The (101̄0) surface of hexagonal ZrSiC₂ [P6₃mc] (8.6 Å thick layer) was studied in DFT (PBEsol), where its electron affinity (EA) equals 2.94 eV.
Experimentally, InSb (F-43m) has an electron affinity of 4.6 eV. The (112̄0) surface of wurtzite indium antimonide [P6₃mc] (7.0 Å thick layer) was studied in DFT (PBEsol), where its electron affinity (EA) equals 4.11 eV.
The (001) surface of monoclinic GeSnO₄ [P2₁/c] (5.1 Å thick layer) was studied in PBE+D3, where its electron affinity (EA) equals 6.25 eV.
Within DFT (r2SCAN), a two-dimensional crystal of Bi₂Sb₂SeSTe₄ is found to have an electron affinity (EA) of 4.40 eV.
Within DFT (r2SCAN), the (112̄0) surface of trigonal Al₂PAs [P3m1] (5.9 Å thick layer) is found to have an electron affinity (EA) of 4.41 eV.
Within DFT (PBEsol), the (100) surface of tetragonal KCuMnS₂ [I4̄m2] (7.8 Å thick layer) is found to have an electron affinity (EA) of 3.29 eV.
The (100) surface of orthorhombic Ga₃NAs₂ [Imm2] (5.6 Å thick layer) was studied in PW91, where its electron affinity (EA) equals 4.47 eV.
The (110) surface of chalcopyrite lithium indium diselenide (8.4 Å thick layer) was studied in DFT-LDA, where its electron affinity (EA) equals 4.45 eV.
Within DFT (PBEsol), the (110) surface of chalcopyrite AgGaSe2 [I-42d] (6.3 Å film) is found to have an electron affinity (EA) of 4.38 eV.
The (100) surface of orthorhombic CdZn₄SSe₄ [Imm2] (6.0 Å thick layer) was studied in RPBE, where its electron affinity (EA) equals 3.53 eV.
Within hybrid DFT (HSE06), the (010) surface of monoclinic hafnium titanate [Pc] (10.5 Å thick layer) is found to have an electron affinity (EA) of 4.10 eV.
A two-dimensional crystal of trigonal Ge₂Bi₂Se₅ [P3̄m1] (2 ML) was studied in DFT (r2SCAN), where its electron affinity (EA) equals 4.75 eV.
The (311) surface of cubic calcium fluoride [Fm3̄m] (9.7 Å thick layer) was studied in HSE06@PBE, where its electron affinity (EA) equals 1.26 eV.
Within DFT-LDA, the (112̄0) surface of rhombohedral AlBAs₂ [R3m] (5.5 Å thick layer) is found to have an electron affinity (EA) of 4.04 eV.
Within DFT (r2SCAN), a two-dimensional crystal of BiSb₃Te₆ is found to have an electron affinity (EA) of 4.17 eV.
Measurements on the (110) surface of GaP (F-43m) find an electron affinity of 3.74 eV ((110) face, photoemission ionisation energy less the band gap). The (110) surface of gallium phosphide (5.8 Å thick layer) was studied in PBEsol+D3(BJ), where its electron affinity (EA) equals 4.96 eV.
Within DFT (PBEsol), a sheet of AlCl3 is found to have an electron affinity (EA) of 2.48 eV.
The (100) surface of orthorhombic In₂TeS [Pmn2₁] (6.3 Å thick layer) was studied in hybrid DFT (HSE06) (remark: doubtful: the step to a band edge, which was taken from another method's bands, may not hold here), where its electron affinity (EA) equals 4.69 eV.
A two-dimensional crystal of monoclinic Ga₂SeS [C2/m] (2 ML) was studied in PBE+D3(BJ), where its electron affinity (EA) equals 3.95 eV.
The (100) surface of SnSiGe2 [Pmn21] (10.3 Å film, hydrogen-capped) was studied in DFT (r2SCAN), where its electron affinity (EA) equals 3.43 eV.
The (112̄0) surface of trigonal GeSi₃ [P3m1] (H-capped slab of thickness 7.7 Å) was studied in DFT (PBE), where its electron affinity (EA) equals 3.17 eV.
As measured, ZrO2 (phase not stated) has an electron affinity of 2.07 eV. Within DFT (PBE), the (100) surface of polar orthorhombic zirconia (10.6 Å thick layer) is found to have an electron affinity (EA) of 3.30 eV.
A two-dimensional crystal of Sc₂Sb₂SeS₃Te₂ was studied in DFT-LDA (remark: doubtful), where its electron affinity (EA) equals 5.00 eV.
Experiment gives SnS2 (P-3m1) an electron affinity of 4.16 eV (single crystal, 300 K, slight surface contamination, possible band bending, XPS and IPES). A two-dimensional crystal of 4H-tin disulfide (3 ML) was studied in r2SCAN+rVV10, where its electron affinity (EA) equals 5.36 eV.
The (112̄0) surface of rhombohedral magnesium tin nitride [R3m] (6.7 Å thick layer) was studied in DFT (PBE), where its electron affinity (EA) equals 4.31 eV.
A sheet of WMo3S8 [Cm] (1 layer) was studied in r2SCAN+rVV10, where its electron affinity (EA) equals 4.29 eV.
Within DFT (PBE), a two-dimensional crystal of BiSbI₆ is found to have an electron affinity (EA) of 4.03 eV.
Within r2SCAN+rVV10, a two-dimensional crystal of GaAlO₃ (remark: doubtful) is found to have an electron affinity (EA) of 6.95 eV.
The (112̄0) surface of trigonal rubidium hexafluorostannate [P3̄m1] (9.3 Å thick layer) was studied in DFT (PBE), where its electron affinity (EA) equals 3.21 eV.
In the lab, SiO2 (amorphous) shows an electron affinity of 0.9 eV (298 K). Within BLYP, the (0001) surface of α-quartz silica [P3₁21] (5.5 Å thick layer) is found to have an electron affinity (EA) of 4.83 eV.
A (110)-cut slab of lithium tetrafluoroaluminate (~9 Å thick, outermost F replaced by Cl) was studied in HSE06@PBE, where its electron affinity (EA) equals 2.46 eV.
In the lab, PbSe (Fm-3m) shows an electron affinity of 4.2 eV. Within SCAN, the (001) surface of rock salt lead selenide [Fm3̄m] (12.4 Å thick layer) is found to have an electron affinity (EA) of 3.39 eV.